TPSS run on CoPd5 [Cmmm] (remark: doubtful: the cells may be in different spin or electronic states, so their differences needn't come from the stated change) finished: electronic DOS in a window of about ±0.2 eV centered on the Fermi energy = 1.261 states/eV per atom, spin polarization around the Fermi energy = -52.88 %, maximum local spin moment = 2.156 μB
PBEsol+DMFT run on Ga2MnSe4 [#82], [001] axis strained uniaxially by +0.5% finished: largest screened d-shell local moment in the paramagnetic phase = 4.809 μB, max. instantaneous d moment = 4.830 μB
SCAN run on cubic BaFeO3 [Pm-3m] finished: net spin moment = 0.80 μB per atom [observed: saturation moment per atom = 0.7 μB (cubic perovskite, powder, in a saturating field, magnetisation)]
DFT-HSE06 run on FeO [#186], with the lattice vectors of CoO (remark: doubtful) finished: calculated VBM–CBM gap = 0.47 eV
DFT-PBEsol run on Ir9TaV2 [#123] finished: electronic DOS in a window of about ±0.4 eV centered on the Fermi energy = 0.573 states/eV per atom, shear modulus (VRH average) = 233.0 GPa, Young's modulus E in the Hill approximation = 573.5 GPa, elastic stiffness coefficient c11 = 585.9 GPa, elastic stiffness coefficient c12 = 241.3 GPa, elastic stiffness coefficient c13 = 237.4 GPa
SevenNet-0 (machine-learned potential) run on MnPtCu2 [P4/mmm], at 2.5 GPa finished: mean atomic volume = 13.1 Å^3/atom
vdW-DF2 run on HgLi2SiSe4 [#121] (remark: without LO-TO splitting) finished: highest optical phonon frequency at Γ = 381 cm^-1
DFT-r2SCAN run on NbGeO4 [I-4], on the lattice of VGeO4 finished: electronic DOS in a window of about ±0.2 eV centered on the Fermi energy = 0.496 states/eV per atom, elastic stiffness coefficient c11 = 17.09 GPa, elastic stiffness coefficient c12 = 17.88 GPa, elastic stiffness coefficient c13 = 25.14 GPa, elastic stiffness coefficient c33 = 35.70 GPa, elastic stiffness coefficient c44 = -4.46 GPa
DFT-PBEsol run on GaHg2PtGd4 [#47], [010] axis strained uniaxially by -0.75% finished: maximum distance from Gd to its first-shell neighbors = 3.611 Å, mean strain normal to the load axis = 0.282 %
rev-vdW-DF2 run on GeBi4Se7 [#164] finished: enthalpy of formation = -0.36 eV per atom
DFT-r2SCAN run on FeMnPtAu5 [Pmm2] finished: net spin moment = 0.97 μB per atom
PET-OMat-S (machine-learned potential) run on Pd7V5 [#12] finished: mean atomic volume = 14.4 Å^3/atom